Calculated properties

Mn₂SiTa [Fm3̄m], (110) surface, d_slab = 8.2 Å / HISS / calculated bandgap energy 0.00 eV
Ca₂CoCuN₂ [Pmmm] / HSE06 hybrid DFT / calculated largest energy gap near the Fermi level 1.304 eV / calculated HOMO-LUMO energy gap ΔEHL 1.304 eV / highest spin moment of any atom 1.701 μ_B
Hg₂Te₃Zn [Cmc2₁] / r2SCAN meta-GGA (remark: doubtful: the gap is so narrow that the bands may be inverted) / CBM effective mass 0.02 mₑ
CdBeHg2Te4 [I-42m] / B3LYP / calculated bandgap energy 1.17 eV
Zn3In2Ge3N8 [Pm], O substituting for N (site 2 of 8), 1 in 16 / vdW-DF2 (remark: doubtful: it includes the strain energy of another functional's geometry) / substitution energy -1.70 eV
SiSnTe₃ [P3̄1m], sheet, 2L / r²SCAN+rVV10 / calculated bandgap energy 0.00 eV
Hf₂Ir₉Sc [P4/mmm], neutral Hf vacancy (V_{Hf}), relative to the pure elements, supercell of 24 atoms / r2SCAN meta-GGA / energy of formation 6.13 eV
AlTi₂W [P4/mmm], Zn-on-Al substitution (Zn_{Al}), 1-in-8 replacement / HSE06 hybrid DFT / substitution energy 0.73 eV
In₃Mg₅Sr₂ [P4̄m2], neutral In-on-Mg antisite defect (In_{Mg}) (site 4 of 4), 30-atom supercell / r2SCAN meta-GGA / mean outward relaxation of the nearest neighbours around the defect -0.041 angstrom / maximum host-atom displacement 0.138 angstrom
Pd2AuCu3 [P4/mmm] / r2SCAN meta-GGA / lattice parameter a 3.046 angstrom / cell parameter along the c axis 8.804 angstrom / ρ 12.21 g/cm3 / mean distance to the closest neighbouring atom 2.594 angstrom / minimum atomic pair distance r_min 2.582 angstrom
N₈Ti₃Zr₅ [Cmm2], Mo-on-Zr substitution (Mo_{Zr}) (site 1 of 4), 1-in-10 replacement / GGA-PBEsol / substitution energy 2.82 eV
AlBTa [Cmcm] / r2SCAN meta-GGA / heat of formation -0.55 eV atom⁻¹
S₃Ti [P2₁/m], Co-on-S substitution (Co_{S}) (site 3 of 3), 1-in-24 replacement / DD-r²SCANH / calculated largest energy gap near the Fermi level 0.643 eV / calculated HOMO-LUMO energy gap ΔEHL 0.643 eV / cell spin magnetic moment 1 μ_B / highest spin moment of any atom 1.965 μ_B; vs expt.: undoped S3Ti (P21/m): band gap 1.0 eV
Br₅InNa₄, (100) film, ~14 Å thick ({310} of the parent cubic lattice), outermost Na replaced by K / HSE06 hybrid DFT / calculated bandgap energy 2.81 eV
Al₂CIn [P6₃/mmc] / r2SCAN meta-GGA (remark: without LO-TO splitting) / highest-frequency Γ mode without LO–TO splitting 573 cm-1
NbO₄Y [P2/c] / HSE06 hybrid DFT / lattice parameter a 5.095 angstrom / lattice parameter b 5.434 angstrom / cell parameter along the c axis 5.294 angstrom / ρ 5.599 g/cm3 / mean distance to the closest neighbouring atom 1.959 angstrom / β (conventional cell) 95.97 deg; vs expt.: NbO4Y (β-fergusonite, C2/c): density 5.57 g/cm³ (calculated from cell)
O₃RbU [Pm3̄m], Cs-on-Rb substitution (Cs_{Rb}), 1-in-7 replacement / HSE06 hybrid DFT / calculated HOMO-LUMO energy gap ΔEHL 3.398 eV / cell spin magnetic moment 7 μ_B / highest spin moment of any atom 0.882 μ_B
AlN₂Y [Pna2₁], (010) surface, d_slab = 7.0 Å / r²SCAN+D3(BJ)-ATM / E_vac − E_CBM 1.64 eV
PH4I [P4/nmm] / r²SCAN+D3(BJ) / volume 15.1 A^3/atom
Ag3CuAl2 [P3m1] / r²SCAN+SOC / D(E) averaged from about 0.4 eV below to about 0.4 eV above EF 0.279 states/eV per atom
GaNTi₆ [R3̄], (112̄0) surface, d_slab = 11.5 Å / GGA-PBEsol / D(E) averaged from about 0.2 eV below to about 0.2 eV above EF 1.220 states/eV per atom
Sc2N [R-3m], (11-20) surface, 8.0 Å film / SevenNet-0 (machine-learned potential) / surface energy 1.55 J/m^2
AsNaS₂ [Cc], neutral Na vacancy (V_{Na}), 32-atom supercell / r2SCAN meta-GGA / cell spin magnetic moment 0.999 μ_B / highest spin moment of any atom 0.130 μ_B
Bi₂GeRh₃ [Cmc2₁], (100) surface, d_slab = 17.4 Å / HSE06 hybrid DFT / calculated bandgap energy 0.00 eV